Calculated properties

1. MnP-type NiSi: PBE lattice constant a 5.143 Å, lattice constant b 3.392 Å, lattice constant c 5.601 Å, density 5.899 g/cm³, mean distance to the nearest neighbour 2.287 Å, shortest distance from Ni to its first shell of neighbours 2.287 Å; vs experiment: a = 5.186, b = 3.331, c = 5.625 Å (powder X-ray diffraction, on the paper's own axes), density = 5.92 g/cm³ (orthorhombic, theoretical density)